At the PBEsol level, Co2Ta (Cmmm) shows a mean atomic volume of 12.3 Å³ per atom. As measured, Co2Ta (Fd-3m) has a volume of 12.59 Å³/atom (diffraction). According to r2SCAN, ZnInTlSiTe4 (I222) has an average distance d_avg from In to the 10 nearest atoms of 3.572 Å. According to LDA, Ni2AgMo (I-4m2) (constrained to the MoRuNi2 lattice) has a magnetic moment per atom of 0.00 μB per atom. At the PET-OMAD-S (machine-learned potential) level, Cu4As (I4/m) (+2.4% strain applied along the [110] axis) shows a lowest zone-center optical phonon frequency (negative if imaginary) of 107.2 cm-1.